Benchmark for C4H12F10N2Th2 (P21/c)

### Volume
| source | value | notes |
|---|---|---|
| measured | 9.34 Å³/atom | 150 K, diffraction |
| r²SCAN+rVV10 | 9.16 Å³/atom | calculated |